DFT results

crystal, symmetry, case, method, average volume per atom [Å³/atom], measured
NbN, "Fm-3m, No. 225", -, DFT (LDA), 10.6, volume = 10.50 Å³/atom (diffraction)
SnGe6Si, "P3m1, No. 156", -, DFT-PBEsol, 23.8, -
ScTl3C3, "P6_3/mmc, No. 194", -, PET-OMat-S (machine-learned potential), 17.4, -
GeSiC2, P3m1, -1% biaxial strain in the (0001) plane, PET-OMat-S+D3(BJ) (machine-learned potential), 10.9, -
LiCaSb, P4/nmm, -, DFT-r2SCAN, 25.2, -
GeSc2S2Te2, "R3m, No. 160", -, rev-vdW-DF2, 26.3, -
Li2GeO3, "Cmc2_1, No. 36", -, DFT-PBE, 11.0, volume = 10.66 Å³/atom (diffraction)
ZrTi4N5, "I4/m, No. 87", -3% [100] uniaxial strain, GFN1-xTB (tight binding), 9.2, -
InAlSb2, P3m1, +1.2% biaxial strain in the (0001) plane, DFT-PBE, 33.8, -
Cd2ZnTe3, "Imm2, No. 44", -2% (010) biaxial strain, PET-MAD-S 1.6 (machine-learned potential), 32.1, -
Co2PtNi, "Cmmm, No. 65", -, DFT-PBE, 12.4, -
L10 FePt, P4/mmm, +1.5% biaxial strain in the (001) plane, optB88-vdW, 14.3, unstrained FePt (P4/mmm): volume = 13.80 Å³/atom (diffraction)
Na2LiF3, "P-3m1, No. 164", -, PET-OMAD-S (machine-learned potential), 11.0, -
TiO2(B), C2/m, -, PET-OMAD-S (machine-learned potential), 11.8, TiO2 (P42/mnm): volume = 10.40 Å³/atom (diffraction)
MgScSe2I, "I-4m2, No. 119", -, DFT-PBEsol, 28.9, -
Mg4Zn3O7, "Imm2, No. 44", -, DFT-PBE, 9.9, -